Simulation summary

orthorhombic IrO5V (space group Pnma) by r²SCAN+U => volume 15.3 Å³ per atom
MnFe2 (space group Cmcm) by r2SCAN meta-GGA => volume 13.1 Å³ per atom
tetragonal Ba3Bi2O6 (space group I4/mmm) by r²SCAN+rVV10 => volume 19.0 Å³ per atom
Cu9S5 (space group R-3m) by DFT (PBEsol) => volume 14.3 Å³ per atom; vs expt.: volume 15.33 Å³/atom (diffraction)
tetragonal AgCuSnTe4Zn (space group I-4) by r2SCAN meta-GGA => volume 30.5 Å³ per atom
monoclinic Bi2Te3 (space group C2/m) by rev-vdW-DF2 => volume 34.1 Å³ per atom; vs expt.: Bi2Te3 (R-3m): volume 33.95 Å³/atom (diffraction)
orthorhombic As3BaCu5 (space group Cmcm) by r2SCAN meta-GGA => volume 17.2 Å³ per atom
monoclinic I8In2Mn (space group C2/c) by r²SCAN+U+rVV10 => volume 40.8 Å³ per atom